Calculated properties

With rigid-ion Morse (force field), we obtain for ZnCa$_{3}$O$_{4}$ in Cmmm, no. 65 a volume of 12.6 Å³ per atom.
With rVV10, we obtain for BaSr2I6 in R-3m a volume of 46.7 Å³ per atom.
With r²SCAN, we obtain for Sn$_{5}$Sr in P6/mmm, no. 191 a volume of 28.7 Å³ per atom.
Calculations on LuBaO$_{6}$I in P312, no. 149 (+2% (0001) biaxial strain) with MACE-MPA-0 (machine-learned potential) yield a volume of 17.6 Å³ per atom.
With GGA-PBEsol, we obtain for Zn2NI in P63/mmc (at 0.5 GPa) a volume of 16.0 Å³ per atom.
With r2SCAN+D3(BJ), we obtain for TiNbVW in F-43m (at 6 GPa) a volume of 15.2 Å³ per atom.
Calculations on Al$_{2}$Sr$_{3}$As$_{4}$ in C2/c, no. 15 (at 0.5 GPa) with r²SCAN yield a volume of 26.7 Å³ per atom.
With MS1, we obtain for SnCd$_{6}$O$_{8}$ in Fm$\bar{3}$m, no. 225 a volume of 14.1 Å³ per atom.
With HSE06+D3(BJ), we obtain for AsFCl2 in Cm, No. 8 (pressure: 1.5 GPa) a volume of 23.0 Å³ per atom.
With BEEF-vdW, we obtain for HgGeS in P3m1, no. 156 (+2.4% (0001) biaxial strain) a volume of 30.9 Å³ per atom.
Calculations on SnNa$_{2}$GeCl$_{6}$ in R3, no. 146 with r²SCAN yield a volume of 30.2 Å³ per atom.
With r²SCAN, we obtain for NbFePbSrO$_{6}$ in F$\bar{4}$3m, no. 216 (remark: not the ground state; doubtful: two programs disagree under PBEsol) a volume of 12.7 Å³ per atom.
With HSE06+D3(BJ), we obtain for Hf3SSe4Te in P3m1 (-1% uniaxial strain along [11-20]) a volume of 23.8 Å³ per atom.
Calculations on Cd$_{4}$STe$_{3}$ in Amm2, no. 38 with r²SCAN yield a volume of 32.6 Å³ per atom.
Calculations on TaFeF$_{6}$ in Fm$\bar{3}$m, no. 225 with r2SCAN+rVV10 yield a volume of 16.0 Å³ per atom.
Calculations on AgNCO in Cmcm, no. 63 with rVV10 (remark: doubtful: it relaxed to a cell whose proportions differ from the given one's by over 8%) yield a volume of 15.3 Å³ per atom.
Calculations on AgWTaTi in P4mm, no. 99 with optB88-vdW yield a volume of 17.2 Å³ per atom.
Calculations on AuCs$_{2}$Br in P4/mmm, no. 123 with LDA yield a volume of 32.9 Å³ per atom.
Calculations on AlBAs2 in R3m (at 15 GPa) with LDA yield a volume of 15.5 Å³ per atom.
With GGA-PBEsol, we obtain for Sn$_{2}$FeMn in Fm$\bar{3}$m, no. 225 a volume of 16.0 Å³ per atom.
With r²SCAN, we obtain for Fe$_{2}$SrS$_{4}$ in I4/m, no. 87 a volume of 22.4 Å³ per atom.
As measured, Sr2P2O7 (Pna21) has a volume of 14.42 Å³/atom (diffraction). With MACE-MPA-0+D3(BJ) (machine-learned potential), we obtain for strontium diphosphate in C2/m, no. 12 a volume of 14.8 Å³ per atom.
Calculations on SnHfSe$_{4}$ in Cm, no. 8 with r2SCAN+D3(BJ) yield a volume of 26.0 Å³ per atom.
As measured, LiGeTaO5 (C2/c) has a volume of 12.59 Å³/atom (diffraction). With r²SCAN, we obtain for LiGeTaO$_{5}$ in C2/c, no. 15 a volume of 12.0 Å³ per atom.